DFT results

CdI2-type PtSe2, nanosheet, 1 layer thick; LDA (VWN); theoretical band gap: 1.28 eV; vs experiment: PtSe2 (layered 1T, P-3m1): band gap = 1.8 eV (monolayer, scanning tunneling spectroscopy)
PbSb2Te4 (R-3m), sheet, 1 layer; r2SCAN+rVV10; ionization energy: 5.24 eV
As2Se3 (C2/m, No. 12), nanosheet, 2L; PBE+D3(BJ) (remark: doubtful: the k-points may have missed a band edge, or a crossing of bands); ionization energy: 5.17 eV
RuIr (R-3m, No. 166), Pt incorporated on the Ru sublattice (Pt_Ru), 1/16 substitution; DFT (r2SCAN); substitution energy: 0.03 eV